BaPb2S3 (P-3m1) by PET-OMat-S (machine-learned potential) -> bulk modulus 47 GPa
BN (P6̄m2) by vdW-DF-C09 -> bulk modulus 159 GPa; vs expt.: BN (c-BN, F-43m): bulk modulus = 377 GPa
L10 FePt (P4/mmm) by EAM (force field) -> bulk modulus 214 GPa; vs expt.: FePt (L1_0 tetragonal, P4/mmm): bulk modulus = 231 GPa (300 K, high-pressure synchrotron powder XRD)
ZnSiN₂ (R3m) by PET-OMat-S (machine-learned potential) -> bulk modulus 161 GPa
ordered Sr₀.₅Ca₀.₅Te (P4/mmm) by rVV10 -> bulk modulus 37 GPa
fcc Pd by PBEsol -> bulk modulus 208 GPa; vs expt.: bulk modulus = 180 GPa (fcc)
fcc Ag by LDA -> bulk modulus 136 GPa; vs expt.: bulk modulus = 101 GPa
ordered Sn₀.₁₂₅Si₀.₈₇₅ (Pm) by PET-OMat-S (machine-learned potential) -> bulk modulus 77 GPa
Na3SI (Pm-3m) by r2SCAN+D4 -> bulk modulus 21 GPa
MoTe₂ (Pa3̄) by PET-OMat-S (machine-learned potential) -> bulk modulus 74 GPa; vs expt.: MoTe2 (P63/mmc): bulk modulus = 39.4 GPa (by x-ray diffraction under pressure, on a powder)
simple cubic Bi (Pm-3m) by PBEsol -> bulk modulus 54 GPa; vs expt.: Bi (R-3m): bulk modulus = 31.3 GPa (293 K)
ZrSi₃O₈ (Cmmm) by PBEsol -> bulk modulus 259 GPa
MgHgS2 (P4/mmm) by r2SCAN -> bulk modulus 79 GPa
trigonal Te (P3121) by MACE-MPA-0 (machine-learned potential) (remark: doubtful: it relaxed to a cell whose proportions differ from the given one's by over 8%) -> bulk modulus 42 GPa; vs expt.: bulk modulus = 23 GPa (298 K)
Sc₂Al₂C₂Sn (R3m) by SevenNet-0 (machine-learned potential) -> bulk modulus 84 GPa
L12 YAl3 (Pm-3m) by optB88-vdW -> bulk modulus 72 GPa